{"compound": "bcc Ag", "method": "DFT-PBEsol", "mean Fermi velocity [10⁵ m/s]": 13.72, "Drude plasma energy (mean over directions) [eV]": 9.264, "resistivity times mean free path, ρλ (mean over directions) [10⁻¹⁶ Ω m²]": 8.128, "energy relative to the fcc structure [meV/atom]": 41.94, "expt.": "Ag (Fm-3m): plasma energy 9.01 eV (Drude fit by eye to infrared optical constants)"}
{"compound": "zinc-blende CdS", "method": "DFT-PBEsol", "shear modulus (Hill average) [GPa]": 17.50, "Young's modulus (Hill average) [GPa]": 47.94, "elastic constant C11 [GPa]": 74.11, "elastic constant C12 [GPa]": 54.85, "elastic constant C44 [GPa]": 26.08, "expt.": "CdS (P63mc): Young's modulus 42 GPa; CdS (hexagonal, P63mc): shear modulus 15 GPa (polycrystal, 293 K)"}
{"compound": "zirconium hafnium carbide (Zr₂HfC₃)", "space_group": "P3̄m1", "method": "DFT-PBEsol", "density [g/cm³]": 8.751, "mean distance to the nearest neighbour [Å]": 2.320, "lattice constant a [Å]": 3.287, "lattice constant c [Å]": 8.051, "mean distance from the Hf site to its 6 nearest neighbours [Å]": 2.311}
{"compound": "rock-salt PbSe", "system": "at 8 GPa", "method": "PET-OMAD-S (machine-learned potential)", "shear modulus (Hill average) [GPa]": 25.91, "Young's modulus (Hill average) [GPa]": 70.52, "elastic constant C11 [GPa]": 219.2, "elastic constant C12 [GPa]": 17.32, "elastic constant C44 [GPa]": 5.17, "Poisson's ratio (Hill average)": 0.361, "expt.": "PbSe (Fm-3m) at ambient pressure: Young's modulus 64.3 GPa (polycrystal, resonant ultrasound spectroscopy), C11 123.7 GPa (300 K), C12 19 GPa (300 K), Poisson's ratio 0.291 (isotropic average of measured elastic constants); PbSe (clausthalite, Fm-3m) at ambient pressure: shear modulus 25.9 GPa; PbSe (rock salt, Fm-3m) at ambient pressure: C44 16.42 GPa (195.8 K)"}
{"compound": "Al2NbRu3", "space_group": "P4/mmm", "method": "PET-OMAD-S (machine-learned potential)", "remark": "without LO-TO splitting", "highest zone-center phonon [cm-1]": 376}
{"compound": "3R-CaSi2", "space_group": "R-3m", "system": "at 2 GPa", "method": "DFT-PBEsol", "lattice constant a [Å]": 3.775, "lattice constant c [Å]": 15.51, "density [g/cm³]": 2.506, "mean distance to the nearest neighbour [Å]": 2.600, "shortest distance from Ca to its first shell of neighbours [Å]": 3.024, "longest distance from Ca to its first shell of neighbours [Å]": 3.071, "expt.": "CaSi2 (3-layer polytype, R-3m) at ambient pressure: a = 3.825, c = 15.882 Å (powder X-ray diffraction); CaSi2 (C12, R-3m) at ambient pressure: density 2.5 g/cm³"}
{"compound": "L10 PdAg", "method": "DFT-PBE", "density of states within about 0.4 eV of the Fermi level [states/eV per atom]": 0.564, "energy of mixing from Ag and Pd in the Fm-3m structure [meV/atom]": -44.08}
{"compound": "zinc-blende AlAs", "space_group": "F-43m", "system": "-2.4% biaxial strain in the (110) plane", "method": "PET-OMat-S (machine-learned potential)", "energy relative to the unstrained cell [meV/atom]": 12.10, "mean in-plane stress, positive in tension [GPa]": -3.496}
{"compound": "MgB2SnO6", "space_group": "R-3", "method": "HSE06@PBE", "calculated smallest direct gap [eV]": 5.820}
{"compound": "Pt", "space_group": "Fm-3m", "method": "DFT-PBE", "remark": "doubtful", "density of states within about 0.4 eV of the Fermi level [states/eV per atom]": 1.567}
{"compound": "calcium cadmium phosphide (CaCd₂P₂)", "space_group": "P3̄m1", "method": "GW (G0W0@PBE)", "calculated smallest direct gap [eV]": 1.436, "expt.": "band gap 1.58 eV (powder, photoluminescence)"}
{"compound": "hcp Lu", "system": "at 2 GPa", "method": "DFT-r2SCAN", "resistivity times mean free path, ρλ (along c) [10⁻¹⁶ Ω m²]": 5.860}
{"compound": "Pt-Cu compound PtCu₂", "space_group": "P3̄m1", "method": "optB88-vdW", "volume [Å³/atom]": 13.4}
{"compound": "hcp Cd", "space_group": "P63/mmc", "method": "DFT-PBE", "density of states within about 0.2 eV of the Fermi level [states/eV per atom]": 0.226, "mean Fermi velocity [10⁵ m/s]": 13.91}
{"compound": "calcium zinc arsenide (Ca₂ZnAs₂)", "space_group": "I4/mmm", "method": "PBEsol+D3", "remark": "doubtful: the gap is so narrow that the bands may be crossed or inverted", "calculated band gap [eV]": 0.11}
{"compound": "Nb6GaSn", "space_group": "Pm-3", "method": "DFT-PBE", "density of states within about 0.4 eV of the Fermi level [states/eV per atom]": 1.185}